Al₂AsSb [#160], strained +3.6% in shear between [0001] and [11̄00] by PBEsol+D3(BJ) (remark: without LO-TO splitting) -> highest Γ-point phonon frequency 371 1/cm
tausonite (strontium titanium oxide), under 6 GPa by PBEsol (remark: without LO-TO splitting) -> highest Γ-point phonon frequency 569 1/cm; vs expt.: SrTiO3 (cubic perovskite, Pm-3m) at ambient pressure: highest zone-centre phonon = 546 cm⁻¹ (earlier experimental reports)
ScInAl2N4 [I-4] by PBE (remark: without LO-TO splitting) -> highest Γ-point phonon frequency 659 1/cm
cubic aluminum antimonide, with the lattice vectors of GaSb by PBEsol (remark: without LO-TO splitting) -> highest Γ-point phonon frequency 322 1/cm; vs expt.: unstrained AlSb (F-43m): highest zone-centre phonon = 319 cm⁻¹ (infrared reststrahlen reflectivity)
LaAl₂Ge₂ [#164], under biaxial strain of +1.5% in the (0001) plane by r²SCAN (remark: without LO-TO splitting) -> highest Γ-point phonon frequency 279 1/cm
cubic lanthanum aluminum oxide, (111) biaxial strain, ε∥ = +4.5%, ε⊥ = 0 by PBE (remark: without LO-TO splitting) -> highest Γ-point phonon frequency 553 1/cm
silicon pyrophosphate (SiP₂O₇) [#176], (0001) biaxial strain, ε∥ = +3%, ε⊥ = 0 by SevenNet-0 (machine-learned potential) (remark: without LO-TO splitting) -> highest Γ-point phonon frequency 1166 1/cm; vs expt.: unstrained SiP2O7 (cubic, Pa-3): highest zone-centre phonon = 1234 cm⁻¹ (polycrystal, Ag mode, Raman spectroscopy)
WSeTe [P63mc], +2% uniaxial strain along [11-20], other dimensions held by PBE+D3(BJ) (remark: without LO-TO splitting) -> highest Γ-point phonon frequency 277 1/cm
wurtzite gallium antimonide [#186], under biaxial strain of +2% in the (101̄0) plane by LDA (remark: without LO-TO splitting) -> highest Γ-point phonon frequency 225 1/cm; vs expt.: unstrained GaSb (zinc blende, F-43m): highest zone-centre phonon = 225.6 cm⁻¹ (Raman scattering)
AlB₅N₃As₃ [#8] by GFN1-xTB (tight binding) (remark: without LO-TO splitting) -> highest Γ-point phonon frequency 872 1/cm
Zn₈S₅Se₃ [#156] by PET-OMat-S (machine-learned potential) (remark: without LO-TO splitting) -> highest Γ-point phonon frequency 320 1/cm
CuPt-ordered GaAlAs₂ by LDA (remark: without LO-TO splitting) -> highest Γ-point phonon frequency 366 1/cm
Li₂SbNbO₆ [#148] by MACE-MPA-0 (machine-learned potential) (remark: without LO-TO splitting) -> highest Γ-point phonon frequency 802 1/cm
CdZnO₂ [#156], under 20 GPa by PBEsol (remark: without LO-TO splitting) -> highest Γ-point phonon frequency 668 1/cm
W₆HgSiSe₆ [#174] by PET-OMAD-S (machine-learned potential) (remark: without LO-TO splitting) -> highest Γ-point phonon frequency 253 1/cm
Cu₂ScAlO₄ [#164] by PBE (remark: without LO-TO splitting) -> highest Γ-point phonon frequency 732 1/cm